Calculated properties

crystal & space group & case & functional & remark & result & measured \\
\hline
TaW$_2$Mo$_2$ & Fmm2, orthorhombic & - & DFT (PBE) & - & lattice constant a 3.195 Å; lattice constant b 4.541 Å; lattice constant c 22.56 Å; density 15.03 g/cm³; mean distance to the nearest neighbour 2.740 Å; shortest distance from W to its first shell of neighbours 2.739 Å & - \\
MgGeN$_2$ (magnesium germanium nitride) & P3m1, trigonal & - & DFT (PBE) & - & shear modulus (Hill average) 70.15 GPa; Young's modulus (Hill average) 177.9 GPa; elastic constant C11 234.3 GPa; elastic constant C12 88.34 GPa; elastic constant C13 59.20 GPa; elastic constant C33 268.1 GPa & - \\
NaLaZr$_2$O$_6$ & Fm-3m, cubic & - & DFT (r2SCAN) & doubtful: it includes the strain energy of another functional's geometry & energy relative to the Amm2 structure 97.99 meV/atom & - \\
RuBr3 & P63/mcm & -2.4% biaxial strain in the (0001) plane & r2SCAN+D3(BJ) & - & density of states within about 0.2 eV of the Fermi level 0.687 states/eV per atom; energy relative to the unstrained cell 4.336 meV/atom; mean in-plane stress, positive in tension -1.048 GPa & - \\
VTaO2Se2 & Cmmm & - & MACE-MPA-0 (machine-learned potential) & - & volume 17.0 Å³ per atom & - \\
Ge$_2$SSe & - & freestanding sheet & DFT (PBE) & - & lattice constant a 3.825 Å; lattice constant b 4.393 Å; mean distance to the nearest neighbour 2.468 Å; height between the outermost atoms 2.493 Å & - \\
B2 HfCo & Pm-3m, cubic & - & DFT (PBE) & not the ground state & volume 15.8 Å³ per atom & volume 15.84 Å³/atom (diffraction) \\
Mn2HgSn & Pmmm & +4.5% biaxial strain in the (100) plane & DFT (PBE) & - & magnetic moment 0.00 μB per atom & - \\
TaZr$_2$NbSi$_4$ & Pmmm, orthorhombic & - & SCAN & doubtful: it includes the strain energy of another functional's geometry & formation energy -0.38 eV per atom & - \\
Ga$_3$PSb$_2$ & Imm2, orthorhombic & -1.2% equibiaxial strain in (010) & DFT (r2SCAN) & - & lattice constant a 4.127 Å; lattice constant b 12.60 Å; lattice constant c 5.822 Å; density 5.307 g/cm³; mean distance to the nearest neighbour 2.450 Å; shortest distance from Ga to its first shell of neighbours 2.358 Å & - \\
BiVO4 & P4/nbm & +2.4% uniaxial strain along [100], other dimensions held & vdW-DF & - & theoretical band gap 1.53 eV & - \\
L10 TiGa & - & +0.8% equibiaxial strain in (001) & DFT (PBEsol) & without LO-TO splitting & highest zone-center phonon 271 cm⁻¹ & - \\
CoNi4Si10 & I4/mmm & +0.5% biaxial strain in the (001) plane & GFN1-xTB (tight binding) & - & volume 14.7 Å³ per atom & - \\
TbSm$_2$Mn$_2$Ge$_3$ & Cmcm, orthorhombic & - & DFT (PBE) & - & lattice constant a 4.270 Å; lattice constant b 11.17 Å; lattice constant c 14.20 Å & - \\
ScAl$_3$O$_6$ & Pm, monoclinic & - & SevenNet-l3i5 (machine-learned potential) & - & volume 15.0 Å³ per atom & - \\
TiSnS2Se2 & P3m1 & - & PBE+D3(BJ) & - & formation energy -0.81 eV per atom & - \\
NiAs$_2$O$_6$ & P-31m, trigonal & -1% equibiaxial strain in (0001) & DFT (PBE) & - & lattice constant a 4.806 Å; lattice constant c 4.514 Å; density 5.599 g/cm³; mean distance to the nearest neighbour 1.887 Å; shortest distance from O to its first shell of neighbours 1.858 Å; longest distance from O to its first shell of neighbours 1.858 Å & unstrained NiAs2O6 (P-31m): a = 4.758, c = 4.435 Å (neutron powder diffraction) \\
alpha-gallium orthoarsenate & P3$_1$21, trigonal & -2% equibiaxial strain in (0001) & DFT (PBE) & - & strain normal to the (0001) plane 1.044 % & - \\
Sn$_3$SiO$_8$ & R-3, rhombohedral & - & MACE-MPA-0 (machine-learned potential) & - & shear modulus (Hill average) 113.6 GPa; Young's modulus (Hill average) 293.1 GPa; elastic constant C11 417.9 GPa; elastic constant C12 174.2 GPa; elastic constant C13 119.1 GPa; elastic constant C33 440.3 GPa & - \\
Sc$_2$Fe$_3$CrSi$_4$ & Pma2, orthorhombic & - & DFT (PBE) & - & magnetic moment 0.19 μB per atom & - \\
Sn$_3$Si & P3m1, trigonal & - & PBE+D3 & - & formation energy 0.15 eV per atom & - \\
PdSeS & Pca21 & +2% biaxial strain in the (001) plane, other dimensions held & DFT (PBE) & doubtful & density of states within about 0.4 eV of the Fermi level 0.235 states/eV per atom & - \\
TaMnNiAl & F-43m, cubic & - & DFT (r2SCAN) & - & density of states at the Fermi level 0.745 states/eV per atom; mean Fermi velocity 3.013 10⁵ m/s & - \\
rock-salt SnS & Fm-3m & - & DFT (PBEsol) & - & formation energy -0.46 eV per atom & SnS (Pnma): formation enthalpy -105 kJ/mol \\
Cu$_2$InGaO$_4$ & C2/m, monoclinic & -1% [001] uniaxial strain & DFT (r2SCAN) & - & volume 12.2 Å³ per atom & - \\
InGaS$_2$ & P6$_3$mc, hexagonal & - & PET-MAD-S 1.6+D3(BJ) (machine-learned potential) & - & elastic constant C44 11.18 GPa & - \\
Pb$_2$FeNbO$_6$ & P4/mmm, tetragonal & - & DFT (PBEsol) & - & volume 12.4 Å³ per atom & - \\
GaAlNAs & Pmc21 & - & DFT (PBEsol) & - & density 4.813 g/cm³; mean distance to the nearest neighbour 2.068 Å & - \\
CaCdCl$_4$ & - & freestanding sheet, +3% in-plane uniaxial strain perpendicular to the shortest lattice vector, other dimensions fixed & hybrid DFT (HSE06) & - & electron affinity 3.56 eV & - \\
Cd$_3$BiPAs$_2$ & P-6m2, hexagonal & - & PET-MAD-S 1.6 (machine-learned potential) & without LO-TO splitting & highest zone-center phonon 250 cm⁻¹ & - \\
α-zirconium & P6$_3$/mmc, hexagonal & -1.5% equibiaxial strain in (10-10) & PW91+SOC & - & theoretical band gap 0.00 eV & unstrained Zr (P63/mmc): band gap 0 eV (a metal, no gap) \\
Cs$_2$AuInBr$_6$ & Fm-3m, cubic & at a pressure of 1.5 GPa & DFT (PBEsol) & - & density of states within about 0.2 eV of the Fermi level 0.155 states/eV per atom & - \\